C16H13F6N5O (P1): theory against experiment

### Volume
| source | value | notes |
|---|---|---|
| r2SCAN+rVV10 | 9.28 Å³/atom | calculated |
| lab | 9.74 Å³/atom | 100 K, diffraction |